| Compound | Symmetry | Functional | Remark | E$_{f}$ [eV atom⁻¹] | lab value |
|---|---|---|---|---|---|
| tetragonal CuCoTi$_{2}$ | #123 | DFT (PBEsol) | - | -0.22 | - |
| TaCu2 | Fd-3m | DFT (PBE) | - | 0.15 | - |
| HfZr3O8 | Pmmm | MACE-MPA-0 (machine-learned potential) | - | -3.50 | - |
| HfTiO4 | P-4m2 | r2SCAN meta-GGA | doubtful: it includes the strain energy of another functional's geometry | -3.50 | HfTiO4 (orthorhombic alpha-PbO2 type, disordered, Pbcn): formation enthalpy -2034 kJ/mol (powder, 298 K, oxide-melt solution calorimetry with tabulated oxide enthalpies) |